We ran hybrid DFT (HSE06) on the Ca$_{2}$NbN$_{3}$(100) surface [C2/c] (thickness t = 9.2 Å) and found that its ionisation energy is 5.03 eV.
When the ordered Mg$_{0.25}$Hg$_{0.75}$Se$_{0.25}$Te$_{0.75}$(11$\bar{2}$0) surface [R3m] (thickness t = 4.5 Å) is calculated with WC, the ionisation energy is 5.42 eV.
When the (11-20) surface of MgCd4S5 [R3m] (8.2 Å film) is calculated with DFT-PBEsol, the ionisation energy is 6.08 eV.
We ran DFT (r2SCAN) on the Sn$_{2}$SiGe$_{3}$(100) surface [I$\bar{4}$m2] (8.4-Å-thick slab passivated with hydrogen) and found that its ionisation energy is 4.50 eV.
When a sheet of HfTiPt2Se8 [C2] (2 layers) is calculated with TASK (remark: doubtful: the cells may differ in a second way, such as a distortion that only some of them made, so their differences needn't come from the stated change), the ionisation energy is 5.76 eV.
When the InBN$_{2}$(110) surface [I$\bar{4}$2d] (thickness t = 6.3 Å) is calculated with MGGAC, the ionisation energy is 5.05 eV.
When a two-dimensional crystal of zirconium(IV) sulfide [R$\bar{3}$m] (1-layer) is calculated with vdW-DF3-opt1, the ionisation energy is 6.53 eV. When ZrS2 (P-3m1) is measured, the ionisation energy is 6.9 eV (single crystal, (001) face, photoemission threshold).
When the ordered In$_{0.8}$Ga$_{0.2}$P(100) surface [I$\bar{4}$] (thickness t = 9.1 Å) is calculated with HSE03, the ionisation energy is 4.75 eV.
When a (10$\bar{1}$0) slab of PbSnS$_{2}$ (slab thickness ca. 8 Å, Miller indices {211} referred to the underlying cubic lattice) is calculated with mBEEF, the ionisation energy is 4.64 eV.
When the LaAuSn(110) surface [F$\bar{4}$3m] (thickness t = 4.9 Å) is calculated with DFT (r2SCAN), the ionisation energy is 3.30 eV.
When the Rb$_{3}$BAs$_{2}$(110) surface [C2/c] (thickness t = 13.0 Å) is calculated with DFT (r2SCAN), the ionisation energy is 2.76 eV.
We ran DFT (r2SCAN) on the Cu$_{2}$HfS$_{3}$(100) surface [P2$_{1}$/m] (thickness t = 12.1 Å) and found that its ionisation energy is 5.06 eV.